Calculated properties

r²SCAN+rVV10 predicts that a two-dimensional (2D) nanosheet of MnC2O6 (P21/c) (2 layers) has an IP of 8.9 eV.
LAK predicts that the (110) facet of zinc blende GaP (F-43m) (7.7 Å film) has an IP of 5.8 eV. When the (110) surface of GaP (F-43m) is measured, the ionisation energy is 6.01 eV ((110) face).